Calculations on CsCl-type RuGa with PBE yield a volume of 14 Å³/atom. In the lab, it shows a volume of 13.64 Å³/atom (diffraction).